Formula & Symmetry & Method & Calculated energy gap [eV] & observed \\
\hline
Hf$_{2}$NpBa$_{3}$O$_{9}$ & P-3m1, #164 & HSE06 hybrid DFT & 3.71 & - \\
SnCaTe$_{2}$ & P4/mmm, #123 & HSE06 hybrid DFT & 0.50 & - \\
C$_{11}$H$_{18}$Cl$_{3}$N$_{2}$NbO$_{2}$ & P-1, #2 & HSE06 hybrid DFT & 2.27 & - \\
BaCa2Ag2Sn2 & R-3m & HSE06 hybrid DFT & 0.00 & - \\
Mn$_{2}$BaSb$_{2}$ & I4/mmm, #139 & GW (G0W0 from r2SCAN) & 0.57 & band gap = 0.41 eV (tetragonal ThCr2Si2-type, four-probe electrical resistivity) \\
CaLi$_{2}$GeSe$_{4}$ & I-42m, #121 & r2SCAN meta-GGA & 1.57 & - \\
PaLaCa$_{2}$N$_{4}$ & P2/m, #10 & r2SCAN meta-GGA & 1.48 & - \\
MnCaSiO$_{4}$ & Pnma, #62 & HSE06 hybrid DFT & 4.22 & - \\
AlGaNa$_{2}$Te$_{4}$ & I-4, #82 & HSE06 hybrid DFT & 2.56 & - \\
Fr$_{2}$AsOF$_{5}$ & I4mm, #107 & HSE06 hybrid DFT & 5.14 & - \\
C$_{9}$H$_{9}$ClN$_{2}$O$_{2}$ & P-1, #2 & HSE06 hybrid DFT & 3.38 & - \\
Sr$_{2}$Ba$_{3}$Sb$_{3}$ & P6$_{3}$/mcm, #193 & HSE06 hybrid DFT & 0.48 & - \\
α-cristobalite SiO$_{2}$ & P4$_{1}$2$_{1}$2, #92 & GW (G0W0 from r2SCAN) & 9.60 & SiO2 (amorphous, fused silica): band gap = 9.0 eV (298 K) \\
NbTe$_{5}$ & Cmcm, #63 & HSE06 hybrid DFT & 0.00 & - \\
WTaK$_{2}$O$_{6}$ & Fm-3m, #225 & HSE06 hybrid DFT & 0.00 & - \\
Ba3Pd2P3 & Cmcm & r2SCAN+rVV10 & 0.00 & - \\